Calculated properties

At the HSEsol level, rock-salt ZrN (Fm-3m) (+1.5% biaxial strain in the (111) plane) shows a computed band gap of 0.00 eV. In experiments on unstrained ZrN (Fm-3m), the band gap is 0 eV (a metal, no gap). According to HSEsol, Ge5SSe3Te (R3m) (-1% biaxial strain in the (0001) plane) has a computed band gap of 0.31 eV. According to r²SCANh, SnSi3O8 (P2/m, No. 10) has a computed band gap of 4.89 eV. According to r²SCAN-L, ScRuGa (Imma, No. 74) has a computed band gap of 0.00 eV. According to r2SCAN meta-GGA, Ta2VSi2 (P4/mbm) has a computed band gap of 0.00 eV. At the SCAN+rVV10 level, HfPt2Ga (P63/mmc, No. 194) ((11-20) biaxial strain, ε = +0.75%) shows a computed band gap of 0.00 eV. At the HSE06 hybrid DFT level, Hf2TaS3Te3 (P3m1) shows a computed band gap of 0.00 eV. At the HSE06 hybrid DFT level, B20 RuGe (P213, No. 198) (remark: doubtful) shows a computed band gap of 0.56 eV. Experiment gives it a band gap of 0.15 eV (B20 cubic, ceramic, electrical resistivity). At the evGW0@r²SCAN level, Ca2In2O5 (I-42m) shows a computed band gap of 2.85 eV. At the optB88-vdW level, Sc2CoIn (Cmmm, No. 65) shows a computed band gap of 0.00 eV. According to r²SCAN+D3(BJ), NbMoSi4 (C2/m, No. 12) (at 3 GPa) has a computed band gap of 0.00 eV. At the r²SCAN50 level, Ba2CaF6 (Immm, No. 71) shows a computed band gap of 12.26 eV.